Compound, Symmetry, Case, Theory, Theoretical electronic band gap [eV], experiment
TiSnPb₂O₆, R3m, -, HSE06 hybrid DFT, 3.84, -
ZnCdSSe, Cm, biaxially strained by -3% in the (010) plane, HSE06@PBE, 2.07, "Cd0.5Zn0.5S0.5Se0.5 (wurtzite, P63mc): band gap = 2.45 eV (film, 300 K, optical transmission)"
C, R3̄m, biaxially strained by -3% in the (0001) plane, HSE06 hybrid DFT, 0.00, "unstrained C (diamond): band gap = 5.5 eV (indirect, CVD diamond, EELS)"
La2TaSbO8, Cm, "+2% biaxial strain in the (010) plane, other dimensions held", DFT (PBEsol), 2.96, -
Ti₂PbBaO₆, Amm2, -, HSE06 hybrid DFT, 3.53, -
Pt₃ZrSi₃Ge, Pm, under 4 GPa pressure, r2SCAN meta-GGA, 0.00, -
ThC12, Fm-3m, on the lattice of ThB12, AM05, 0.00, -
GeBi2Te4, -, "sheet, +1% uniaxial strain in its plane, at right angles to a shortest lattice vector", revPBE, 0.30, -